* C5H5Br3GaN [P21/c]: rVV10 volume 16.1 Å³ per atom [experiment: volume 16.45 Å³/atom (123 K, diffraction)]
* CFN [Imm2], at 1 GPa: LDA volume 13.2 Å³ per atom